VNi2Ga [I4/mmm], Nb substituting for V, 1 in 8 / DFT (PBEsol) / density of states N(E) averaged over approximately EF ± 0.4 eV 0.992 states/eV per atom
SnGe11 [R3], In substituting for Sn, 1 in 4 / r2SCAN+SOC / density of states N(E) averaged over approximately EF ± 0.4 eV 0.089 states/eV per atom
TiMo3S7Se [Pm], As_{S} center (site 6 of 7), 1 of 28 replaced / HSE06+D3(BJ) (remark: doubtful: it includes the strain energy of another functional's geometry) / energy of substitution 2.3 eV
TiTa2VSi8 [C2], neutral Vac_{Si} center (next to 2 Si, 4 Ta and 2 Ti), 36-atom supercell, elemental reference states / DFT (PBEsol) / defect formation enthalpy ΔHf -0.1 eV
LaScHfPt2 [I-4m2] / PET-OMat-S (machine-learned potential) / E_form -1.0 eV atom⁻¹
strontium orthostannate [Cmce], Mn_{Sn} center, 1 of 4 replaced / RS-DDH / calculated width of the largest electronic gap close to EF 4.675 eV / calculated gap between the highest occupied and lowest unoccupied levels 4.675 eV / total spin magnetic moment of the cell 3 μ_B / largest atomic spin magnetic moment 2.777 μ_B; vs experiment: undoped Sr2SnO4 (Cmce): optical gap = 4.6 eV (roughly, at an unstated temperature, by optical absorption)
ordered Sc0.4In0.4Ga0.2N [Immm], (0 1 0) facet, 4.6 Å thick layer / HSE06 hybrid DFT / IP 4.7 eV
Ca2Rh2Sb [C2/c] / HSE06 hybrid DFT (remark: doubtful: it includes the strain energy of another functional's geometry) / E_form -0.8 eV atom⁻¹
Ta3MoW2Al2 [I4mm] / OFR2 / density of states N(E) averaged over approximately EF ± 0.4 eV 0.717 states/eV per atom / energy relative to the composition-weighted average of Ta2WAl and Mo2WAl in their P4/mmm forms 18.42 meV per atom
huntite-type ErAl3B4O12, neutral V_{B} center (site 2 of 2), 40-atom supercell, elemental reference states / DFT (PBEsol) / defect formation enthalpy ΔHf 10.4 eV
MgAuSb, slab cut parallel to the (110) plane, slab thickness of about 11 Å, indexed in the ordered cell, Mg atoms nearest the surface replaced with Sn / r2SCAN meta-GGA (remark: doubtful) / density of states N(E) averaged over approximately EF ± 0.2 eV 0.248 states/eV per atom
Sc2AgGa2 [P4/mbm] / r2SCAN+D3(BJ)-ATM / V/N 19 Å^3/atom
cadmium diarsenide [Pna21], (1 0 0) facet, 10.3 Å thick layer / DFT-LDA / calculated band gap 1.1 eV; vs experiment: bulk CdAs2 (I4122): band gap = 1.0 eV (298 K)
ordered Zr0.5Ti0.5Zn2 [F-43m], In_{Zn} center, 1 of 16 replaced / SOGGA11 / density of states N(E) averaged over approximately EF ± 0.4 eV 0.846 states/eV per atom / near-EF spin polarization -10.84 % / total spin magnetic moment of the cell 6.221 μ_B / largest atomic spin magnetic moment 1.033 μ_B
SrLa4Ag5, (110) film, about 8 Å thick, with Cd for the outermost Ag / DFT (PBEsol) / density of states N(E) averaged over approximately EF ± 0.2 eV 1.279 states/eV per atom
Nb5Si4 [P63/mcm], Ge substituting for Si (8-fold site), 1 in 16 / SG4 / energy of substitution 0.7 eV